Computed values

Within r2SCAN+SOC, Ag₃Ba₂Ga [Pmm2] is found to have a mean density of states in a window of roughly ±0.2 eV centred on EF of 0.613 states/eV per atom. N₂SeTi₂ [P3̄m1] (in the unit cell of Zr₂N₂Se) was studied in hybrid DFT (HSE06), where its calculated band gap equals 0.00 eV. IrO₄Ta [I4₁md] was studied in SCAN, where its calculated lowest direct band-gap energy E_dir equals 1.430 eV. Within DFT (PBEsol), Na2Li2TiO4 [C2/m] is found to have an E_f of -2.25 eV per atom. Within HSE06+D3(BJ), NbHgI4 [C2/m] (remark: without LO-TO splitting) is found to have a top zone-centre optical mode of 213 cm⁻¹. Within r2SCAN+rVV10, FeLuOY₂ [P4/mmm] (external pressure of 15 GPa) is found to have a net spin moment of 0.36 μB per atom. Within DFT (PBEsol), LaAuS2 [C2/m] is found to have a total (electronic + ionic) dielectric constant of 14.2. C₂Hf₃N₂Zr [Pmm2] was studied in r2SCAN+rVV10, where its calculated band gap equals 0.00 eV. Within DFT (r2SCAN), AlTaY [P4/nmm] is found to have a volume of 22.6 Å³ per atom. GaGeKSSe₃ [P1] was studied in DFT (r2SCAN), where its E_f equals -0.79 eV per atom. Experimentally, Ca3O6W (P21/c) has a volume of 12.91 Å³/atom (diffraction). Within MACE-MPA-0 (machine-learned potential), Ca₃O₆W [C2/m] is found to have a volume of 13.6 Å³ per atom. Within MACE-MPA-0 (machine-learned potential), HgMg₂Te₆Zn₃ [P3m1] (remark: without LO-TO splitting) is found to have a top zone-centre optical mode of 263 cm⁻¹.